{"formula": "chalcopyrite CuGaSe2", "sg": "I-42d", "case": "+1.2% biaxial strain in the (001) plane", "xc": "PBE+D3(BJ)", "atomic volume [A^3/atom]": 22.3, "measured": "unstrained CuGaSe2 (I-42d): volume 21.76 Å³/atom (293 K, diffraction)"}
{"formula": "BaPbTi2O6", "sg": "P4mm", "xc": "MS2", "remark": "doubtful", "atomic volume [A^3/atom]": 12.4}